First-principles data

compound & space group & case & theory & remark & result & lab value \\
\hline
MgHgO2 & P3m1 & - & GGA-PBE & - & softest optical mode frequency at q = 0 (negative if unstable) 46.17 cm⁻¹ & - \\
ordered Sc0.5Al0.5N & Pna21, no. 33 & - & GGA-PBE & - & atomic volume 12.3 Å³/atom & - \\
CaPrMnO4 & Aem2, no. 39 & - & PBE+U & - & cell length a 5.583 Å; unit-cell parameter b 5.402 Å; c-axis length 12.29 Å & - \\
GdWC2 & Pnma, no. 62 & - & PBE+U & - & formation energy per atom -0.21 eV per atom & - \\
MgCd2ZnO4 & Cm, no. 8 & P = 15 GPa & HSE06@PBE & - & theoretical minimum direct energy gap 2.308 eV & - \\
ZrSnTe & P4/nmm, no. 129 & - & r²SCAN & - & elastic tensor component C33 169.7 GPa; elastic tensor component C44 54.91 GPa; isotropic Poisson ratio (VRH) 0.232; polycrystalline longitudinal elastic wave velocity vl 4.652 km s⁻¹; S-wave velocity of the polycrystalline material 2.747 km s⁻¹; ΘD (elastic) 311.8 K & - \\
Zn3S2Se & I-4m2, no. 119 & (001) biaxial strain, ε = -1% & r²SCAN & - & hole eff. mass (directional harmonic avg.) 0.368 mₑ; strain-induced change in total energy 1.290 meV per atom; average in-plane stress (σxx + σyy)/2 (tensile > 0) -0.954 GPa & - \\
SnCSi2O8 & C2, no. 5 & (001) biaxial strain, ε = -0.75% & PBEsol0 & doubtful: it includes the strain energy of another functional's geometry & strain-induced change in total energy -1.187 meV per atom & - \\
Hf6CN5 & P-3m1 & -0.5% uniaxial strain along [1-100] & GGA-PBEsol & - & atomic volume 11.5 Å³/atom & - \\
wurtzite magnesium monoxide & - & - & GGA-PBEsol & - & atomic volume 11.8 Å³/atom & MgO (Fm-3m): volume = 9.34 Å³/atom (diffraction) \\
Sr2ZrGeO6 & Fm-3m, no. 225 & - & GGA-PBE & - & atomic volume 12.8 Å³/atom & - \\
HfZr2Al2N5 & R-3m, no. 166 & - & rSCAN & - & D(E) averaged from about 0.2 eV below to about 0.2 eV above EF 0.224 states/eV per atom & - \\
FeGeSi & Cmmm & - & PET-OMat-S (machine-learned potential) & without LO-TO splitting & highest optical phonon frequency at Γ 400 cm⁻¹ & - \\
Pt4AgAuIn2 & P4/mmm, no. 123 & - & LDA & - & atomic volume 16.0 Å³/atom & - \\
cubic barium metatitanate & Pm-3m, no. 221 & +3% (001) biaxial strain, out-of-plane dimension fixed & GGA-PBE & doubtful & hole eff. mass (directional harmonic avg.) 1.248 mₑ & - \\
ordered GeS1.5Se0.5 & - & free-standing 2D crystal & MS2 & - & theoretical band gap Eg 0.41 eV & - \\
ordered Hf0.375Zr0.625N & P-6m2, no. 187 & P-6m2 ordered phase, 12% dissimilar pairs & r²SCAN & - & formation energy per atom -1.95 eV per atom & - \\
TiWNb2Co8 & P3m1, no. 156 & - & SevenNet-0 (machine-learned potential) & - & formation energy per atom -0.20 eV per atom & - \\
Hf3Si3N8 & P-6, no. 174 & - & GGA-PBE & - & hole eff. mass (directional harmonic avg.) 3.336 mₑ & - \\
lead zirconate titanate 50/50 & P4/mmm, no. 123 & - & GGA-PBE & - & density ρ 7.905 g/cc; average nearest-neighbour interatomic distance 2.162 Å; cell length a 4.101 Å; c-axis length 8.111 Å; Zr-site bond length averaged over the 6 nearest neighbours 2.079 Å & - \\
Zn3P2O8 & C2/c, no. 15 & +2.4% strain applied along the [010] axis & PET-OMat-S (machine-learned potential) & - & atomic volume 13.8 Å³/atom & unstrained Zn3P2O8 (C2/c): volume = 12.80 Å³/atom (diffraction) \\
Heusler Co2MnSi & Fm-3m & on the lattice of Co2MnGa & GGA-PBEsol & - & net magnetic moment μ 1.25 Bohr magnetons per atom & unstrained Co2MnSi (L2_1 full Heusler, Fm-3m): saturation moment per atom = 1.268 μB (4 K, neutron diffraction) \\
Ni3Cu4 & I4/mmm, no. 139 & - & SCAN & doubtful: it includes the strain energy of another functional's geometry & formation energy per atom 0.04 eV per atom & - \\
MoNbCo6 & P4/mmm & - & LDA & - & D(E) averaged from about 0.2 eV below to about 0.2 eV above EF 0.963 states/eV per atom & - \\